Formula & Space group & System & Method & Remark & Highest zone-center phonon frequency [cm⁻¹] & expt. \\
\hline
3R-moly disulfide & - & at a pressure of 4 GPa & PET-MAD-S 1.6+D3(BJ) (machine-learned potential) & without LO-TO splitting & 447 & MoS2 (P63/mmc) at ambient pressure: highest zone-centre phonon = 470 cm⁻¹ (300 K, infrared reflectivity) \\
germanium(IV) oxide & I4_1/amd, #141 & - & PET-OMAD-S+D3(BJ) (machine-learned potential) & without LO-TO splitting & 803 & GeO2 (rutile, P42/mnm): highest zone-centre phonon = 870 cm⁻¹ (B2g Raman) \\
PbHgSSe & R3m & - & DFT (PBEsol) & without LO-TO splitting & 197 & - \\
thortveitite-type In2Ge2O7 & C2/m & +0.5% uniaxial strain along [001] & DFT (PBEsol) & without LO-TO splitting & 977 & - \\
FeOCl-type titanium nitride bromide & - & uniaxial strain ε = -1.5% along [001] & MACE-MPA-0+D3(BJ) (machine-learned potential) & without LO-TO splitting & 584 & - \\
Li2MgCd intermetallic & Fm-3m, #225 & - & DFT (PBEsol) & without LO-TO splitting & 381 & - \\
PbZnSeTe & R3m, #160 & - & vdW-DF & without LO-TO splitting & 157 & - \\
magnesium aluminum oxide Mg3Al2O6 & R3m, #160 & - & DFT (PBEsol) & without LO-TO splitting & 740 & - \\
YHF2 & P4/mmm, #123 & - & DFT (PBEsol) & without LO-TO splitting & 1359 & - \\
TlKAs2F12 & P-1, #2 & - & DFT (PBEsol) & without LO-TO splitting & 702 & - \\
Mg2PCl & R3m, #160 & - & PBE+D3 & without LO-TO splitting & 401 & - \\
GeSc2Te4 & I-4m2, #119 & - & MACE-MPA-0 (machine-learned potential) & without LO-TO splitting & 186 & - \\
Cs2IBr & Fm-3m, #225 & biaxially strained by -1.6% in the (001) plane & DFT (PBEsol) & without LO-TO splitting & 74 & - \\
InGa3Te2Se2 & P3m1, #156 & - & r2SCAN+D3(BJ)-ATM & without LO-TO splitting & 289 & - \\
L10 NiCu & P4/mmm, #123 & - & DFT (PBEsol) & without LO-TO splitting & 289 & - \\
Nb2CN & R-3m, #166 & uniaxial strain ε = +0.8% along [0001] & PET-MAD-S 1.6 (machine-learned potential) & without LO-TO splitting & 610 & - \\